First-principles data

Task: estimate the PET-OMAD-S (machine-learned potential) result for monoclinic Al$_3$Ga$_3$P$_2$As$_2$Sb$_2$ (space group Pc, No. 7) (SL with (m, n) = (2, 2)).
Answer: mean atomic volume 24 A^3/atom

Task: estimate the PET-OMat-S (machine-learned potential) result for SnGeTe2 (space group R3m) (4 + 4 superlattice).
Answer: mean atomic volume 31 A^3/atom

Task: estimate the DFT (PBEsol) result for Ga2AlInAs2Sb2 (space group Pm) (2 + 2 superlattice).
Answer: mean atomic volume 27 A^3/atom

Task: estimate the DFT (LDA) result for monoclinic Na$_4$SiGeO$_6$ (space group Cm, No. 8) (SL with (m, n) = (1, 1)).
Answer: mean atomic volume 13 A^3/atom

Task: estimate the SevenNet-l3i5 (machine-learned potential) result for hexagonal ZrTiCl$_2$F$_2$ (space group P$\bar{6}$m2, No. 187) (SL with (m, n) = (1, 1)).
Answer: mean atomic volume 22 A^3/atom

Q: What does EAM (force field) give for monoclinic Co$_2$PdPtNi$_4$ (space group P2/m, No. 10) (SL with (m, n) = (2, 2))?
A: The mean atomic volume is 12 A^3/atom.

Q: What does DFT (PBEsol) give for CoCuAl2 (space group P21)?
A: The mean atomic volume is 12 A^3/atom.

Task: estimate the DFT (PBEsol) result for orthorhombic NiC (space group Cmcm, No. 63).
Answer: mean atomic volume 8 A^3/atom

Q: What does rigid-ion Morse (force field) give for tetragonal rutile SnO$_2$?
A: The mean atomic volume is 12 A^3/atom.
Experimentally, it has a volume of 11.92 Å³/atom (diffraction).

Q: What does rev-vdW-DF2 give for HfSSe (space group C2/m)?
A: The mean atomic volume is 24 A^3/atom.

Task: estimate the Stillinger-Weber (force field) result for monoclinic Cd$_3$ZnS$_2$Te$_2$ (space group Pm, No. 6).
Answer: mean atomic volume 28 A^3/atom

Task: estimate the GFN1-xTB (tight binding) result for orthorhombic NbMoSSe$_3$ (space group Pmm2, No. 25).
Answer: mean atomic volume 18 A^3/atom